Simulation summary

monoclinic CaSr2TeO6 (P2_1/c), (011)-oriented surface by r2SCAN => surface energy γ 1.25 J m-2
monoclinic Zn2Si2AsP3 (C2), temperature: 600, bands: hse06, carriers: holes, doping: 19 by AMSET without the carriers' screening of phonons (r²SCAN's bands fitted to HSE06's, without spin-orbit coupling) => AMSET-calculated hole mobility μh at 600 K 101 cm2/V·s, AMSET-calculated p-type mobility at 600 K along the axis with the second-highest mobility 93 cm2/V·s, POP share of the total hole scattering rate at 600 K (pure crystal) 90 %, Fröhlich scattering rate for holes in the pristine material at 600 K 32.2 per ps, μh (p = 10¹⁹ cm⁻³, 600 K, AMSET) 55 cm2/V·s, hole conductivity σp from AMSET (10¹⁹ holes/cm³, 600 K) 89 S/cm
orthorhombic La2S3 (lanthanum sulfide) (Pnma) by r2SCAN => calculated density 4.92 g cm⁻³, energy relative to competing phases -63 meV/atom, cohesive energy (E_coh) 5.85 eV per atom; vs experiment: density = 4.9 g/cm³ (α, pycnometry); La2S3 (phase not stated): cohesive energy = 683.6 kcal/mol
ScCoGe (Pnma), gap: HSE06, wavelength: 365, period: 100, width: 30, height: 150 by Meep, on PBEsol => WGP extinction ratio at 365 nm 26.5 dB, 365 nm transmittance as a wire-grid polarizer 65 %
orthorhombic ordered Ba0.5Ca0.5Sn (Cmcm), (041)-oriented surface by r2SCAN => surface energy γ 0.49 J m-2
cubic V2Si2O7 (Fd-3m) by HSE06 => calculated direct band gap 3.65 eV
B3 CaO by G0W0 from r²SCAN => calculated Eg^dir (G0W0+SOC) 5.93 eV, calculated difference between the direct and fundamental band gaps (G0W0+SOC) 0.54 eV
In2Te2S (Imm2) by derived from AMSET without the carriers' screening of phonons (r²SCAN's bands fitted to HSE06's, with spin-orbit coupling), and from the phonons' Boltzmann equation (r²SCAN+rVV10) => peak p-type ZT at 600 K with the lattice thermal conductivity scaled from 300 K 0.271
alpha-V2Sr2O7 by HSE06 => calculated direct band gap 5.10 eV; vs experiment: band gap = 2.97 eV (powder, UV-visible absorption edge)
orthorhombic TiK2TeS2 (Cmcm) by r²SCAN+rVV10 => enthalpy of formation -1.47 eV per atom
B2 RhMg, gap: HSE06, wavelength: 193, period: 100, width: 30, height: 150 by Meep, on PBEsol => WGP extinction ratio at 193 nm 6.7 dB, 193 nm transmittance as a wire-grid polarizer 20 %
Ti2Bi (I4/mmm) by r2SCAN => shear modulus of elasticity 34 GPa, tensile modulus 89 GPa
orthorhombic Cs2Te (cesium telluride) (Pnma) by r²SCAN's bands fitted to HSE06's (with spin-orbit coupling) => band gap used in the calculation (HSE06 with spin-orbit coupling) 2.57 eV
hexagonal YTaB4 (yttrium tantalum boride) (P6/mmm) by r2SCAN => calculated density 8.39 g cm⁻³, energy relative to competing phases -50 meV/atom, cohesive energy (E_coh) 6.90 eV per atom, N(EF) 0.15 per eV per atom
Mg2ZnO3 (P-3m1), ion: Zn, by: vacancy, directions: 1 by a search for hops corrected in HSE06 (with a learned potential, which alone relaxed some or all structures) => Em(V_Zn) along the lowest-barrier path (HSE06) 1.08 eV
hexagonal intermetallic Hf5GaSn3 (P6_3/mcm) by r²SCAN+rVV10, from the Fermi surface => mean plasma energy ħω_p 2.94 eV
cubic Laves phase Fe2Lu, j: 1.1, double counting: fixed, bands: r2scan, kelvin: 600 by r²SCAN+DMFT at 600 K with J = 1.1 eV and a fixed double counting, paramagnetic, with an assumed rate for phonons => ρ (paramagnetic, DMFT, T = 600 K) 127 micro-ohm cm
cubic YbF2 (ytterbium fluoride) (Fm-3m) by HSE06 => calculated direct band gap 2.02 eV
In5As3S3 (Cm), gap: G0W0 by MPB, on r²SCAN+rVV10 with the gap of G0W0 from r²SCAN => short-wavelength limit of anomalous group-velocity dispersion in a waveguide 993 nm
hexagonal Hf2GaN (hafnium gallium nitride) (P6_3/mmc), (10-12)-oriented surface by r2SCAN => surface energy γ 1.92 J m-2
Co2Pd (Pnma) by G0W0 from PBEsol => G0W0/PBEsol hot-electron lifetime at 2 eV 2.8 fs, inelastic mean free path λ for electrons at 2 eV from one-shot GW with a PBEsol starting point 2.9 nm, inelastic mean free path λ for electrons at 5 eV from one-shot GW with a PBEsol starting point 1.5 nm, quasihole lifetime at 2 eV from one-shot GW on top of PBEsol 2.2 fs, hole λ_inel (2 eV, G₀W₀ on PBEsol) 0.4 nm, ratio of majority-spin to minority-spin electron inelastic mean free paths at 2 eV (G0W0 on PBEsol) 9.7
tetragonal MgZrN2 (magnesium zirconium nitride) (I4_1/amd) by Boltzmann equation in r²SCAN => wave-like tunneling fraction of the lattice thermal conductivity at room temperature from the Boltzmann transport equation with r2SCAN 3.62 %, ratio of maximum to minimum directional lattice thermal conductivity at room temperature from the Boltzmann transport equation with the r2SCAN functional 1.25, κ_lat along the lowest-conductivity axis (T = 300 K, BTE, r²SCAN) 10.49 W/m·K, mean fractional phonon linewidth at room temperature from r²SCAN Boltzmann transport calculations 1.79 %, average lattice thermal conductivity at room temperature (r2SCAN) 12.2 W/m·K
tetragonal GeV3O9 (P4/ncc) by r²SCAN+U (remark: without LO-TO splitting) => highest phonon wavenumber at q = 0 (without LO–TO splitting) 1069 1/cm
Sc4Pt3Al16 (P4/mmm), (110) surface by r2SCAN => surface energy γ 1.41 J m-2